Calculated properties

Ti4N3O (Cmmm) was studied in AM05, where its mean atomic volume equals 9 Å^3/atom.

Within r2SCAN, HfW2N (hafnium tungsten nitride) (P4/nmm) is found to have a mean atomic volume of 14 Å^3/atom.

InAl4Sb5 (I-4m2) was studied in PBEsol, where its mean atomic volume equals 30 Å^3/atom.

Within PBEsol, the Nb-Rh compound Nb3Rh (Pm-3n) (under biaxial strain of -2% in the (111) plane) is found to have a mean atomic volume of 16 Å^3/atom. In the lab, unstrained Nb3Rh (Pm-3n) shows a volume of 16.73 Å³/atom (diffraction).

Rb2InBiI6 (rubidium indium bismuth iodide) (R3) (under 2 GPa) was studied in PBEsol, where its mean atomic volume equals 40 Å^3/atom.

Within LDA, Sr3FeO (strontium iron oxide) (Pm-3m) is found to have a mean atomic volume of 24 Å^3/atom.

the Sr-Rh-Sn compound Sr2Rh3Sn (R-3m) was studied in PBEsol, where its mean atomic volume equals 20 Å^3/atom.

Within r²SCAN+SOC, Si5C2Ge3 (R3m) (under 6 GPa) is found to have a mean atomic volume of 16 Å^3/atom.

Within r²SCAN+D3(BJ)-ATM, NaCdClBr2 (P21/m) is found to have a mean atomic volume of 27 Å^3/atom.

Within PBEsol, silver nitrate (AgNO3) (R-3c) is found to have a mean atomic volume of 13 Å^3/atom. In the lab, AgNO3 (Pbca) shows a volume of 12.97 Å³/atom (diffraction).

Within HSE06, AlAgZn (P-6m2) is found to have a mean atomic volume of 17 Å^3/atom.

Within r2SCAN, AgGa3As2Se2 (P-4m2) (under biaxial strain of -1.2% in the (110) plane) is found to have a mean atomic volume of 24 Å^3/atom.

the W-Pd-Ag compound WPd2Ag (P4/mmm) was studied in r2SCAN, where its mean atomic volume equals 16 Å^3/atom.

BeCd3Te4 (beryllium cadmium telluride) (P-43m) was studied in r2SCAN, where its mean atomic volume equals 32 Å^3/atom.

Within EAM (force field), the Co-Ni-Pt-Cu compound Co4Ni3Pt3Cu2 (I4/mmm) is found to have a mean atomic volume of 12 Å^3/atom.

Within vdW-DF3-opt1, tin monosulfide (SnS) (Cmc21) is found to have a mean atomic volume of 24 Å^3/atom. In the lab, SnS (Pnma) shows a volume of 24.19 Å³/atom (diffraction).

Ca2PtGaO6 (calcium platinum gallium oxide) (R-3) (under 12 GPa) was studied in HSE06, where its mean atomic volume equals 11 Å^3/atom.

Within PBEsol, the Ca-La-Ir-Cu compound CaLaIrCu (Amm2) is found to have a mean atomic volume of 23 Å^3/atom.

Within revTPSS, TaP (I41md) (-3.6% uniaxial strain along [001]) is found to have a mean atomic volume of 15 Å^3/atom.

Within r²SCAN+SOC, the Ta-W compound Ta2W3 (R-3m) is found to have a mean atomic volume of 17 Å^3/atom.

Within r²SCAN+rVV10, Ni5SbTe2 (I4/mmm) is found to have a mean atomic volume of 17 Å^3/atom.

Within AM05, VS (Pnma) (+1% biaxial strain in the (001) plane) is found to have a mean atomic volume of 13 Å^3/atom. Experimentally, unstrained VS (Pnma) has a volume of 14.11 Å³/atom (diffraction).

Cd2HgSSe2 (P3m1) was studied in r2SCAN, where its mean atomic volume equals 28 Å^3/atom.

Within r²SCAN+rVV10, W2CrSe4Te2 (P3m1) (-3.6% strain applied along the [0001] axis) (remark: not the ground state; doubtful) is found to have a mean atomic volume of 22 Å^3/atom.